Calculated properties

| crystal | space group | system | functional | remark | volume [Å³/atom] | experiment |
|---|---|---|---|---|---|---|
| trigonal AlGeSb | P-3m1, trigonal | - | PET-MAD-S 1.6 (machine-learned potential) | - | 28 | - |
| cubic HfRuRhIn | P-43m, cubic | +1.5% isotropic strain within the (111) plane | GGA-PBEsol | - | 17 | - |
| MoPt2 | Immm | +2% biaxial strain in the (010) plane | SevenNet-l3i5 (machine-learned potential) | - | 16 | unstrained MoPt2 (Immm): volume 14.77 Å³/atom (diffraction) |
| GeSe2 | I-42d | +0.8% biaxial strain in the (001) plane | r²SCAN | - | 28 | - |
| Sr3Zn4Si2 | C2/m | - | GGA-PBEsol | - | 23 | - |
| rhombohedral PtHgF6 | R-3, rhombohedral | -1.6% strain applied along the [0001] axis | HSE | - | 15 | - |
| Ba3Ti2O7 | Imm2 | - | PET-MAD-S 1.6+D3(BJ) (machine-learned potential) | - | 14 | - |
| tetragonal Pd8Al | I4/mmm, tetragonal | - | GFN1-xTB (tight binding) | - | 15 | - |
| tetragonal scheelite BiVO4 | - | - | SCAN | - | 13 | BiVO4 (Pbcn): volume 13.46 Å³/atom (diffraction) |
| triclinic C7H9NO2S | P1, triclinic | P = 3 GPa | rVV10 | doubtful: the cell isn't fully relaxed | 8 | C7H9NO2S (P1) at ambient pressure: volume 10.14 Å³/atom (295 K, diffraction) |
| hexagonal PuFe3B2 | P6/mmm, hexagonal | - | MACE-MPA-0 (machine-learned potential) | - | 11 | - |
| monoclinic Y2PdSi | P21/m, monoclinic | - | GGA-PBEsol | - | 22 | - |
| hcp Sn | - | - | DFT-LDA | - | 25 | Sn (I41/amd): volume 27.05 Å³/atom (diffraction) |
| rhombohedral Ta2WCo9 | R3m, rhombohedral | - | r²SCAN | - | 12 | - |
| trigonal Sn3Hf3C4Ge2 | P3m1, trigonal | P = 1 GPa | CHGNet 0.3.0 (machine-learned potential) | - | 19 | - |
| orthorhombic Pb2BeZnSe4 | Pmmm, orthorhombic | - | r²SCAN | - | 24 | - |
| orthorhombic Ta5Mo | Cmmm, orthorhombic | P = 4 GPa | MACE-MPA-0 (machine-learned potential) | - | 17 | - |
| tetragonal Fr2PdF5 | P4/mmm, tetragonal | +0.5% isotropic strain within the (001) plane | r²SCAN | - | 23 | - |
| monoclinic Sc6InGaN8 | C2, monoclinic | - | r²SCAN | - | 11 | - |
| Ca8Co | Fm-3m | -0.75% uniaxial strain along [110] | GGA-PBEsol | - | 36 | - |
| cubic PoSe3 | Im-3m, cubic | +1.5% isotropic strain within the (001) plane | PET-MAD-S 1.6 (machine-learned potential) | - | 26 | - |
| monoclinic BaAg2GeS3Se | P21, monoclinic | - | GGA-PBEsol | - | 24 | - |
| trigonal Ni5Au3In4 | P3m1, trigonal | - | PET-OMat-S (machine-learned potential) | - | 16 | - |
| orthorhombic TaNbRu4Co2 | Pmm2, orthorhombic | - | r²SCAN | - | 14 | - |